First-principles data

HfMoC (P3m1) by DFT (PBEsol) => lattice constant a 3.104 Å, lattice constant c 4.959 Å, density 11.49 g/cm³, mean distance to the nearest neighbour 2.167 Å
Ti₃Pd₃GeSi₂ (P6̄2m) by AM05 => volume 14.8 Å³/atom
SnSi₅C₆ (Cm), -2.4% (001) biaxial strain by GFN1-xTB (tight binding) => mean electron effective mass 0.65 m_e
ScMoGa₂ (Pmm2) by DFT (PBEsol) => density of states within about 0.2 eV of the Fermi level 0.705 states/eV per atom, mean Fermi velocity 3.147 10⁵ m/s
LiBiO₂ (P4mm) by rev-vdW-DF2 => lowest optical phonon at the zone centre (negative if imaginary) 216.2 cm⁻¹
Zn₂SnSiO₆ (R3) by SevenNet-l3i5 (machine-learned potential) (remark: without LO-TO splitting) => highest zone-center phonon frequency 671 cm-1
CoMnNi (P3m1) by DFT (PBEsol) (remark: doubtful) => volume 10.1 Å³/atom
MnCoGe (P63/mmc), -2% biaxial strain in the (0001) plane by DFT (PBEsol) => density of states within about 0.2 eV of the Fermi level 0.825 states/eV per atom, spin polarisation near the Fermi level -14.66 %, largest spin moment on one atom 2.375 μB, energy relative to the unstrained cell 15.18 meV/atom, mean in-plane stress, positive in tension -10.45 GPa; vs measured: MnCoGe (hexagonal Ni2In-type, P63/mmc): ordered moment = 2.4 μB (for Mn, NMR)
MgCdZn₂O₄ (P3m1) by DFT (PBEsol) => theoretical band gap 0.45 eV
PbZnSe₂ (P6̄m2) by DFT-LDA => formation energy -0.34 eV/atom
tellurium(IV) oxide (P4₃2₁2) by DFT (PBEsol) => theoretical smallest direct gap 2.926 eV; vs measured: smallest direct gap = 3.79 eV (alpha-TeO2 (paratellurite), powder, diffuse reflectance spectroscopy)
In (Im-3m) by r2SCAN meta-GGA => volume 26.3 Å³/atom; vs measured: In (I4/mmm): volume = 26.14 Å³/atom (diffraction)
Cd₂TeSe (P4̄m2), -4.5% biaxial strain parallel to (001), zero out-of-plane strain by DFT (PBE) => energy relative to the unstrained cell 41.06 meV/atom, mean in-plane stress, positive in tension -4.818 GPa
vanadyl molybdate, 2D sheet, uniaxial strain of -1% in the sheet plane, transverse to the shortest primitive vector by r2SCAN meta-GGA => theoretical band gap 0.78 eV
CSi₉ (I4̄) by PET-OMat-S (machine-learned potential) => bulk modulus 99 GPa
Ni4GeSi3 (R3), -1.5% biaxial strain in the (11-20) plane by DFT (PBEsol) => theoretical band gap 0.00 eV
ScLuO₃ (P3m1) by r2SCAN meta-GGA => theoretical band gap 4.17 eV
W₃VS₈ (Pmm2) by PBE+D3(BJ) => volume 17.1 Å³/atom
CSiO₄ (Imm2), external pressure of 7.5 GPa by DFT-LDA => theoretical smallest direct gap 6.348 eV
gallium monotelluride, 2D sheet, uniaxial strain of +3% in the sheet plane, transverse to the shortest primitive vector by HSE06@PBE => theoretical band gap 1.83 eV
lithium bisulfide (Pmc2₁) by DFT (PBE) => volume 16.0 Å³/atom; vs measured: volume = 15.81 Å³/atom (diffraction)
tantalum monophosphide (P6₃/mmc), external pressure of 7.5 GPa by MACE-MPA-0 (machine-learned potential) => lowest optical phonon at the zone centre (negative if imaginary) 108.7 cm⁻¹
half-Heusler HfCoBi by r2SCAN meta-GGA => lowest optical phonon at the zone centre (negative if imaginary) 149.8 cm⁻¹
cubic dimagnesium silicide by r2SCAN meta-GGA => shear modulus (Hill average) 51.14 GPa, Young's modulus (Hill average) 118.7 GPa, elastic constant C11 128.2 GPa, elastic constant C12 23.20 GPa, elastic constant C44 50.26 GPa; vs measured: shear modulus = 47.6 GPa (Voigt average from measured stiffnesses), Young's modulus = 120 GPa (antifluorite), C11 = 121 GPa (300 K), C12 = 22 GPa (300 K), C44 = 46.4 GPa (sound velocities)